Formula  Symmetry  expt.  Method  Bulk modulus [GPa]
TmMoO4  C2/c  -  DFT-r2SCAN  175
Nb₂Se  C2/m, no. 12  -  DFT-PBEsol  134
PdNbSi  Pnma, no. 62  -  DFT-r2SCAN  209
CoFe₄V  P4/mmm, no. 123  -  DFT-r2SCAN  166
In2AlBi3  I-4m2  -  r2SCAN+rVV10  41
Au₅Pm₂  Ibam, no. 72  -  DFT-r2SCAN  95
Ti₅O₂  C2/c, no. 15  -  r2SCAN+rVV10  180
ZnBaO₂  P3₁21, no. 152  -  r2SCAN+rVV10  96
OsTi₃B₄  Amm2, no. 38  -  DFT-r2SCAN  255
GeF₂  P2₁2₁2₁, no. 19  -  r2SCAN+rVV10  20
NiTm₂BaO₅  Immm, no. 71  -  r2SCAN+U  154
MgHgSn2As4  I-4  -  r2SCAN+rVV10  56
NiY₄S₃  R-3m, no. 166  -  DFT (LDA)  98
Cd3BeSe4  I-42m  -  DFT-r2SCAN  57
A15 PtV₃  -  -  DFT-r2SCAN  212
Sn₄LiSe₅  C2/m, no. 12  -  r2SCAN+rVV10  51
ordered Sr₀.₇₅Ca₀.₂₅HfO₃  Pm, no. 6  -  DFT-r2SCAN  167
Zn2Al2S5  P21  -  r2SCAN+rVV10  50
NaCl-type ThS  -  bulk modulus = 145 GPa (high-pressure X-ray diffraction)  DFT-r2SCAN  124
Ba4TiO6  R-3c  -  DFT-r2SCAN  84
ThSi2-type YSi2  I41/amd  -  DFT-r2SCAN  91
NdRhCu  Pnma  -  DFT-r2SCAN  106
Bi₂Tl₃Rb₃  Cmcm, no. 63  -  DFT-r2SCAN  10
PdCaSi  P2₁/c, no. 14  -  DFT-r2SCAN  67